Simulation summary

Task: estimate the PBEsol result for Na2PbOTe in P4/mmm.
Answer: C44 23.77 GPa, Poisson's ratio (Voigt–Reuss–Hill average) 0.252, vL (polycrystal) 3.756 km s⁻¹, aggregate shear-wave velocity VS 2.163 km s⁻¹ and Debye characteristic temperature from elastic data 256.3 K

Task: estimate the r2SCAN+D3(BJ) result for rhombohedral molybdenum disulfide (+1.2% shear, axes [1-100] and [0001]).
Answer: ΔE vs. the undeformed cell 0.144 meV atom⁻¹ and shear stress σs 0.222 GPa

Task: estimate the r2SCAN+D3(BJ) result for Pt1 S3 Te1 Zr1 in P3m1, trigonal (-0.5% biaxial strain parallel to (0001)).
Answer: minimum optical phonon frequency ω_min at the Γ point (imaginary modes negative) 28.02 cm^-1

Task: estimate the r2SCAN result for As1 Cs1 K1 Na1 in P-3m1, trigonal (cell parameters taken from CsKNaP).
Answer: calculated Eg (direct) 0.706 eV

Q: What does HSE06 give for orthorhombic perovskite lanthanum scandate?
A: The mass per unit volume is 5.811 g/cm^3, the mean nearest-neighbour distance is 2.153 Å, the unit-cell edge length a is 5.791 Å, the b is 8.085 Å, the lattice parameter c is 5.660 Å and the avg. distance from Sc to its 6 NNs is 2.104 Å.
Experimentally, it has a density of 5.786 g/cm³ (perovskite, from unit-cell volume) and a = 5.791, b = 8.095, c = 5.68 Å (diffraction, on the paper's own axes).

Task: estimate the r2SCAN result for quaternary Heusler MnCoNiSn.
Answer: net spin moment 1.49 μ_B/atom
When it is measured, the saturation moment per atom is 1.2 μB (5 K, magnetisation isotherm to 50 kOe).

Q: What does HSE06 give for Al1 As1 In2 P2 in P-3m1, trigonal?
A: The C33 is 128.4 GPa, the C44 is 27.05 GPa, the Poisson's ratio (Voigt–Reuss–Hill average) is 0.401, the vL (polycrystal) is 4.521 km s⁻¹, the aggregate shear-wave velocity VS is 1.840 km s⁻¹ and the Debye characteristic temperature from elastic data is 229.5 K.

Q: What does BEEF-vdW give for Ag3 Ba2 Ga1 in Pmm2, orthorhombic?
A: The average volume per atom is 30.9 A^3/atom.

Q: What does HSE06 give for As1 Ni1 Sc2 in Amm2, orthorhombic (-1% biaxial strain parallel to (001))?
A: The minimum optical phonon frequency ω_min at the Γ point (imaginary modes negative) is 138.6 cm^-1.

Q: What does PBEsol give for GeSiO4 in C2221?
A: The average volume per atom is 14.6 A^3/atom.

Task: estimate the PBEsol result for Pt6 Ta1 W1 in P-6m2, hexagonal.
Answer: average volume per atom 15.2 A^3/atom

Q: What does PBEsol give for Ag2 S4 Si1 Zn1 in I-4, tetragonal?
A: The B0 is 74 GPa.